Calculated properties

Ti$_6$Al$_2$PN [C2/m, No. 12] by BEEF-vdW => density of states N(E) averaged over approximately E$_F$ ± 0.4 eV 0.721 states/eV per atom, mixing enthalpy with respect to Cmcm Ti$_3$AlN and Cmcm Ti$_3$AlP 17.29 meV atom⁻¹
Ga$_3$As$_2$Sb [P31m, No. 157], Te incorporated on the As sublattice (TeAs) (site 2 of 2), 1-in-12 replacement by r2SCAN (remark: doubtful) => substitution energy 0.7 eV
MoRuGe$_4$ (010) surface [P2$_1$/m, No. 11], 5.2 Å thin film by PBEsol => surface energy 1.5 J/m2
Y8GaSe4S3 [R-3m] by PET-OMAD-S (machine-learned potential) => formation energy per atom -1.8 eV atom⁻¹
Si-I (311) surface, slab thickness 16.4 Å, H-passivated by HSE06 => centre-to-centre vertical distance between the film's highest and lowest atoms other than hydrogen 15.12 Å, minimum interatomic distance excluding H atoms 2.344 Å
Bi$_2$Ti$_2$O$_7$ [C2/m, No. 12] by SevenNet-0 (machine-learned potential) => formation energy per atom -2.3 eV atom⁻¹
NbMoSe$_4$ [C2/m, No. 12] by rVV10 => formation energy per atom -0.7 eV atom⁻¹
BaMo$_3$Te$_3$ (0001) surface [P6$_3$/m, No. 176], 9.1 Å thin film by r2SCAN => density of states N(E) averaged over approximately E$_F$ ± 0.2 eV 0.386 states/eV per atom
CdPbO$_3$ (0001) surface [R$\bar{3}$, No. 148], 10.0 Å thin film by PBEsol => E$_{vac}$ − E$_{CBM}$ 6.0 eV
HfTaB4 [P6/mmm], (11-20) surface, 7.8 Å film by r2SCAN => average nearest-neighbor distance ⟨d$_{NN}$⟩ 2.002 Å, slab thickness d between the centres of the outermost atoms 6.377 Å, minimum distance between any two atoms 1.771 Å
K$_2$CuNbS$_4$ (100) surface [Fddd, No. 70], 5.5 Å thin film by r2SCAN => surface energy 1.0 J/m2
HfTa$_2$NbC$_4$ (11$\bar{2}$0) surface [R3m, No. 160], 7.9 Å thin film by r2SCAN => density of states N(E) averaged over approximately E$_F$ ± 0.2 eV 0.313 states/eV per atom
two-layer pseudowollastonite (CaSiO$_3$) [C2/c, No. 15], Lu incorporated on the Ca sublattice (LuCa) (site 2 of 2), 1-in-6 replacement by LDA => calculated largest spacing between adjacent energy levels near the Fermi level 4.493 eV, calculated HOMO-LUMO gap 0.000 eV
AgHgF$_6$ [P$\bar{1}$, No. 2], neutral F vacancy (VF) (site 3 of 3), supercell of 32 atoms by r2SCAN => density of states N(E) averaged over approximately E$_F$ ± 0.4 eV 0.197 states/eV per atom
TiNbMo$_5$ (010) surface [Fmm2, No. 42], 11.2 Å thin film by r²SCAN+SOC => electron work function 4.6 eV
La4Pt2AuPb [Pmm2] by HSE12s => calculated VBM–CBM gap 0.0 eV
KAlSeS [C2, No. 5] by PBEsol => hole conductivity effective mass (directional harmonic mean) 1.236 m_0, maximum phonon frequency at Γ (simulation cell) 492.5 cm⁻¹, median photon energy hν for optical transitions 6.460 eV, mixing enthalpy with respect to C2/c KAlS$_2$ and C2/c KAlSe$_2$ 3.755 meV atom⁻¹
In$_5$AlAs$_6$ [C2, No. 5] by r²SCAN+D4 => calculated largest spacing between adjacent energy levels near the Fermi level 0.519 eV, calculated HOMO-LUMO gap 0.519 eV
LaCu$_2$Zn$_4$ (101) surface [I4/mmm, No. 139], 12.1 Å thin film by r²SCAN+D3(BJ)+SOC => electron work function 4.5 eV
Ba$_2$CaLa$_3$Ge$_3$Sn$_3$ [C2, No. 5] by SevenNet-0 (machine-learned potential) => formation energy per atom -0.7 eV atom⁻¹
B3 AlAs, In incorporated on the Al sublattice (InAl), 1-in-16 replacement by r2SCAN => lattice parameter a 5.701 Å, average of the 4 shortest interatomic distances from the doping site 2.609 Å, change in average atomic volume 1.329 %
Mn2Fe3Co [P3m1] by HSE06 => density of states N(E) averaged over approximately E$_F$ ± 0.4 eV 0.255 states/eV per atom, spin polarisation in the vicinity of the Fermi level -26.09 %, highest spin moment of any atom 3.557 μ_B
TiSn3S5Se3 [P1], neutral S vacancy (site 5 of 5), 24-atom cell, from the pure elements by HSE06+D3(BJ) (remark: doubtful: it includes the strain energy of another functional's geometry) => formation energy E$_f$ 1.9 eV
wilkmanite (Ni$_3$Se$_4$) by r2SCAN => mean atomic volume 17 Å³/atom [expt.: volume = 16.79 Å³/atom (diffraction)]
Mn$_2$Ir, (010) thin film, roughly 7 angstroms thick by HSE06 (remark: not the ground state; doubtful) => electron work function 4.0 eV
AlB$_2$N$_3$ [Pm, No. 6], neutral Al vacancy (VAl) (site 1 of 2), relative to the pure elements, supercell of 48 atoms by HSE06 (remark: doubtful) => formation energy E$_f$ 7.3 eV
Cu2BaO2 [I41/amd], B dopant on a Cu site, 1 in 12 by N12-SX => calculated largest spacing between adjacent energy levels near the Fermi level 1.720 eV, calculated HOMO-LUMO gap 1.720 eV
CdHg$_2$SeTe$_2$ [I$\bar{4}$m2, No. 119], vanadium incorporated on the Cd sublattice, 1-in-5 replacement by PBEsol (remark: doubtful) => substitution energy 1.3 eV
TiMo$_2$S$_5$Se [Cm, No. 8] by r²SCAN+D3(BJ) (remark: doubtful: the gap is so narrow that the bands may be crossed or inverted) => calculated minimum direct energy gap 0.252 eV
Mo$_7$W$_2$Ir$_3$Pt$_3$Al$_9$ [P1, No. 1] by PET-OMAD-S (machine-learned potential) => compression modulus 213 GPa
Gd2Cl3 [C2/m] by r2SCAN => highest spin moment of any atom 7.042 μ_B [expt.: Gd2Cl3 (phase not stated): ordered moment = 5.5 μB (single crystal, for Gd, Gd1 site (octahedra bases), not saturated at 14.5 K, neutron diffraction)]
Hf$_2$Pt$_2$S$_3$Se$_5$ [Cm, No. 8], two-dimensional structure, number of layers: 2 by LDA (remark: doubtful) => ionization potential 5.5 eV